{"formula": "C₂H₇N₃O₂", "sg": "P-1", "case": "+1.2% biaxial strain in the (010) plane", "xc": "HSE06+D3", "unit cell dimension a [Å]": 4.316, "lattice constant b [Å]": 6.197, "unit cell dimension c [Å]": 8.592, "theoretical density [g/cc]": 1.584, "average nearest-neighbor distance [Å]": 1.125, "smallest first-neighbour distance of carbon [Å]": 1.088, "experiment": "C2H7N3O2 (P-1): a = 4.345, b = 6.295, c = 8.543 Å (single crystal, 293 K, single-crystal X-ray diffraction, on the paper's own axes)"}
{"formula": "CoPtNi₃Al₃", "sg": "Amm2", "xc": "r²SCAN", "unit cell dimension a [Å]": 2.784, "lattice constant b [Å]": 8.229, "unit cell dimension c [Å]": 8.358, "theoretical density [g/cc]": 8.863, "average nearest-neighbor distance [Å]": 2.457, "smallest first-neighbour distance of aluminum [Å]": 2.406}